Calculated properties

With revPBE+D3(BJ), we obtain for orthorhombic In₂Ga₂PAs₂Sb in Pmm2 a cell volume per atom of 26.1 Å3/atom.
Calculations on HfZrO4 in P-4m2 with PBE+rVV10L yield a cell volume per atom of 11.2 Å3/atom.
Calculations on cubic GeTe in Fm-3m with revPBE yield a cell volume per atom of 27.8 Å3/atom. Experiment gives it a volume of 27.16 Å³/atom (diffraction).
With GGA-PBEsol, we obtain for Sc2AlN3 in P-3m1 (P3m1 order with 33% unlike pairs) a cell volume per atom of 10.2 Å3/atom.
With GGA-PBE, we obtain for alpha-MnS in Fm-3m (remark: not the ground state) a cell volume per atom of 16.6 Å3/atom. Measurements on MnS (Fm-3m) find a volume of 17.82 Å³/atom (diffraction).
With PBE+D3(BJ), we obtain for CuAu-ordered Ga₂AsSb (uniaxially strained by +4.5% along [001]) a cell volume per atom of 26.6 Å3/atom.
With PET-OMat-S (machine-learned potential), we obtain for TiNbCo4 in Pmma a cell volume per atom of 12.4 Å3/atom.
Calculations on HfVO4 in P-4m2 with CHGNet 0.3.0 (machine-learned potential) yield a cell volume per atom of 11.0 Å3/atom.